Simulation summary

Compound, Symmetry, System, Theory, Result, measured
Ta2CN2, P-3m1, -, HSE06, calculated minimum direct band gap 1.21 eV, -
CsRbPb2I6, Fm-3m, -, HSEsol, calculated minimum direct band gap 1.67 eV; theoretical density 4.73 g/cm3, -
AcCuNb2O7, P2/m, -, HSE06, calculated minimum direct band gap 3.04 eV, -
boron thiophosphate, I222, -, HSE06, calculated minimum direct band gap 3.27 eV, "BPS4 (alloy, Ibam): band gap = 3.3 eV (UV-vis-NIR spectroscopy)"
bismuth(III) chloride, P2_1/c, -, HSE06, calculated minimum direct band gap 4.22 eV, -
dicalcium cuprate, Immm, -, HSE06, calculated minimum direct band gap 3.69 eV; theoretical density 4.25 g/cm3, "density = 4.28 g/cm³ (single crystal, directly measured density)"
BaZnBr4, I4_1/a, -, HSE06, calculated minimum direct band gap 4.90 eV, -
Cs2VF6, P-3m1, -, HSE06, calculated minimum direct band gap 3.34 eV, -
Rb2In3, I4/mmm, -, r2SCAN, calculated minimum direct band gap 0.28 eV, -
RbOH·3H2O, P1, -, r²SCAN+rVV10, calculated minimum direct band gap 5.41 eV, -
CsPbScO4, P2_1/m, -, HSE06, calculated minimum direct band gap 3.05 eV, -
Na2AuBi, Cmcm, -, HSE06, calculated minimum direct band gap 0.68 eV; calculated SOC-corrected band gap 0.37 eV, -
CsKCa2F6, Fm-3m, spin-restricted, r2SCAN, calculated minimum direct band gap 7.49 eV, -
CsAgCl2, Pmmm, -, r2SCAN, calculated minimum direct band gap 2.34 eV, -
TiGeSiO6, Cc, -, HSE06, calculated minimum direct band gap 6.26 eV; theoretical density 2.69 g/cm3, -
defect chalcopyrite mercury gallium sulfide, -, -, HSE06, calculated minimum direct band gap 2.70 eV, smallest direct gap = 2.84 eV
Al3PSe3, Cm, -, HSE06, calculated minimum direct band gap 1.95 eV; theoretical density 3.50 g/cm3, -
NaSbTe2, R-3m, -, HSE06, calculated minimum direct band gap 1.45 eV, "NaSbTe2 (alloy, Fm-3m): band gap = 0.47 eV"
Zr6CI12, R-3, -, HSE06, calculated minimum direct band gap 0.71 eV, -
Cd13Sb10, P-1, -, HSE06, calculated minimum direct band gap 0.60 eV, -
AuUO4, P2_1/c, -, r2SCAN, calculated minimum direct band gap 0.47 eV, -
La2NiRuO6, P21/c, -, r²SCAN+U, calculated minimum direct band gap 0.43 eV, -
RbPoF5, I4mm, -, HSE06, calculated minimum direct band gap 6.57 eV, -
LiClO4·H2O, P1, -, r2SCAN, calculated minimum direct band gap 6.92 eV, -
Ba2PbUO6, Fm-3m, -, HSE06, calculated minimum direct band gap 2.58 eV, -
thallous tetrafluoroborate, I4_1/amd, -, PBE, calculated minimum direct band gap 5.99 eV, -
Li2SrCaF6, Cm, -, HSE06, calculated minimum direct band gap 9.47 eV; theoretical density 3.69 g/cm3; formation energy ΔE_cp relative to the most competing phases 75 meV atom⁻¹, -
LuSI, Pmmn, -, HSE06, calculated minimum direct band gap 3.41 eV, -
LiTlO, R-3m, -, HSE06, calculated minimum direct band gap 2.12 eV, -
Cs7Ni2F11, Cmmm, -, r²SCAN+U, calculated minimum direct band gap 4.70 eV, -
Cs2BaF4, Pbca, -, HSE06, calculated minimum direct band gap 7.18 eV; theoretical density 4.16 g/cm3; formation energy ΔE_cp relative to the most competing phases 35 meV atom⁻¹, -
BaLu3ZrN5, R3m, -, HSE06, calculated minimum direct band gap 1.28 eV, -